Computed values

## CO2 (space group Pbcn, orthorhombic), under 4.5 GPa pressure
r2SCAN+D3(BJ)-ATM results
remark: doubtful
orientationally averaged effective hole mass (harmonic average): 2.183 m_0

## C7H7NO2Se4 (space group P21/c), on the lattice of C7H7NO2S4
rVV10 results
orientationally averaged effective hole mass (harmonic average): 2.340 m_0

## ScPb2TaO6 (space group I4/m, tetragonal), under 6 GPa pressure
ωB97X results
calculated lowest direct band-gap energy E_dir: 8.570 eV

## SnO (space group Pmn21, orthorhombic), -1% isotropic strain within the (100) plane
r2SCAN+D3(BJ) results
volume: 18.8 Å³/atom
experiment: unstrained SnO (P4/nmm): volume 17.48 Å³/atom (diffraction)

## Rh5CoAl6 (space group Cmmm, orthorhombic)
r2SCAN results
D(E) averaged from about 0.4 eV below to about 0.4 eV above EF: 0.328 states/eV per atom
G_Hill: 116.8 GPa
isotropic Young's modulus in the Voigt–Reuss–Hill (VRH) scheme: 295.8 GPa
isotropic Poisson ratio (VRH): 0.267
polycrystalline longitudinal elastic wave velocity vl: 6.824 km s⁻¹
S-wave velocity of the polycrystalline material: 3.850 km s⁻¹

## La2Cu2AlInGa4 (space group Pmm2, orthorhombic), +0.75% isotropic strain within the (100) plane
HSE06 results
volume: 20.3 Å³/atom

## A15 V3Ga (space group Pm-3n, cubic)
LDA (VWN) results
remark: doubtful
maximum local spin moment: 0.000 μB

## V2MoSi2 (space group P4/mbm, tetragonal)
r2SCAN results
cell parameter a: 6.435 Å
c: 3.236 Å
calculated density: 6.294 g/cc
mean distance to the closest neighbouring atom: 2.432 Å

## Ag2CdGeSeTe3 (space group Ama2, orthorhombic)
LDA results
remark: doubtful: it includes the strain energy of another functional's geometry
relative energy taking the Cm atomic ordering with 50% unlike-species pairs as zero: 5.629 meV per atom

## ScAgLi2 (space group Fm-3m), on the lattice of ScAgZn2
PBEsol results
mean distance to the closest neighbouring atom: 2.751 Å
average distance from the Li site to its 8 nearest neighbors: 2.751 Å

## Ti8NiZn3 (space group P4/mmm)
r2SCAN+rVV10 results
volume: 15.5 Å³/atom

## Rb2PdH6 (space group Fm-3m, cubic), (001) plane strained biaxially by +1%, remaining dimensions unchanged
PBEsol0 results
calculated lowest direct band-gap energy E_dir: 5.207 eV
E_strain: 0.366 meV per atom
⟨σ∥⟩ (tension positive): 0.348 GPa

## Ti5WMn4 (space group P4/mmm, tetragonal)
HSE06 results
heat of formation: 0.49 eV per atom

## SrAl2O4 (space group P21, monoclinic), -0.5% isotropic strain within the (010) plane
HSE06 results
threshold energy for strong absorption (10 per micrometer): 7.342 eV
optical reflectivity at a wavelength of 589 nm: 5.667 %
n(589 nm): 1.625
imaginary refractive index (589 nm): 0.000
n(193 nm): 1.853
imaginary refractive index (193 nm): 0.009
experiment: unstrained SrAl2O4 (P21): refractive index 1.663 (at 589 nm, greatest principal value)

## Sn2TiO4 (space group P42/mbc, tetragonal), (001) plane strained biaxially by +4.5%, remaining dimensions unchanged
PBEsol results
orientationally averaged effective hole mass (harmonic average): 0.891 m_0
E_strain: 25.38 meV per atom
⟨σ∥⟩ (tension positive): 5.590 GPa

## Co5Pb (space group Cmmm, orthorhombic)
MS2 results
remark: doubtful
heat of formation: 0.16 eV per atom